LDA run on Cs2HgF4 (space group #139), (001) plane strained biaxially by -1.5% finished: atomic volume = 20.3 A^3/atom
MACE-MPA-0 (machine-learned potential) run on ZrFeH2 (space group #65) finished: atomic volume = 9.0 A^3/atom
MACE-MPA-0 (machine-learned potential) run on Zr4Nb2CN5 (space group #164) finished: atomic volume = 11.8 A^3/atom
GGA-PBE run on Ba3Fe3Al2 (space group #194) finished: atomic volume = 26.6 A^3/atom
optB86b-vdW run on SrPbNb2O6 (space group #123), (001) plane strained biaxially by +3% finished: atomic volume = 13.8 A^3/atom
PET-MAD-S 1.6 (machine-learned potential) run on BaSrZr2O6 (space group #123), (001) plane strained biaxially by -1.5% finished: atomic volume = 14.2 A^3/atom
PET-OMat-S (machine-learned potential) run on SiO2 (space group #12) finished: atomic volume = 9.3 A^3/atom; vs experiment: SiO2 (P3221): volume = 12.57 Å³/atom (diffraction)
PET-OMat-S (machine-learned potential) run on Cd2STe (space group #156) finished: atomic volume = 31.0 A^3/atom
PET-OMat-S (machine-learned potential) run on Ba2TiSnO6 (space group #225), (001) plane strained biaxially by +1.2% finished: atomic volume = 14.1 A^3/atom
GGA-PBEsol run on Na3As (space group #225) finished: atomic volume = 22.1 A^3/atom; vs experiment: Na3As (P63/mmc): volume = 25.17 Å³/atom (diffraction)
PET-OMat-S (machine-learned potential) run on columbite-type SnO2, under uniaxial strain of -0.75% in the [100] direction finished: atomic volume = 12.3 A^3/atom; vs experiment: unstrained SnO2 (P42/mnm): volume = 11.91 Å³/atom (diffraction)
rSCAN run on Pb3ZrHf2O9 (space group #123) finished: atomic volume = 14.0 A^3/atom
SevenNet-l3i5+D3(BJ) (machine-learned potential) run on S3Cl2 (space group #14) finished: atomic volume = 22.9 A^3/atom
optB88-vdW run on rhombohedral Sb2Se3 (space group #166) finished: atomic volume = 27.7 A^3/atom; vs experiment: Sb2Se3 (Pnma): volume = 27.09 Å³/atom (diffraction)
Stillinger-Weber (force field) run on ZnS (space group #156), under uniaxial strain of -3.6% in the [0001] direction finished: atomic volume = 19.7 A^3/atom; vs experiment: unstrained ZnS (16-layer polytype, P63mc): volume = 19.78 Å³/atom (diffraction)
Stillinger-Weber (force field) run on Cd2Hg2Se3Te (space group Pm) finished: atomic volume = 29.3 A^3/atom
WC run on NbVN2 (space group #25), (001) plane strained biaxially by +2.25% finished: atomic volume = 9.9 A^3/atom
SevenNet-l3i5 (machine-learned potential) run on Pb5Sb (space group R32) finished: atomic volume = 31.3 A^3/atom
PET-OMAD-S (machine-learned potential) run on 2H-YCuO2 (space group P63/mmc), at 9 GPa finished: atomic volume = 14.1 A^3/atom
Tersoff (force field) run on Ge3Si (space group #8), (001) plane strained biaxially by -3% finished: atomic volume = 21.0 A^3/atom
SevenNet-l3i5 (machine-learned potential) run on CoPt3Ni2 (space group #12), (001) plane strained biaxially by -1.5% finished: atomic volume = 13.4 A^3/atom
GGA-PBEsol run on LaCuOS (space group #129) finished: atomic volume = 16.2 A^3/atom; vs experiment: volume = 17.00 Å³/atom (diffraction)
SevenNet-l3i5 (machine-learned potential) run on PdNiGe2 (space group #26), under uniaxial strain of -0.75% in the [010] direction finished: atomic volume = 15.1 A^3/atom
GGA-PBE run on CdCo2O4 (space group #59) finished: atomic volume = 11.0 A^3/atom